alpha-SrCr2O4: theory against experiment

Volume: calculated: r²SCAN+U 12.55 Å³/atom; r²SCAN+rVV10 12.36 Å³/atom; HSE 12.47 Å³/atom; r²SCAN 12.48 Å³/atom | measured: 12.51 Å³/atom (diffraction)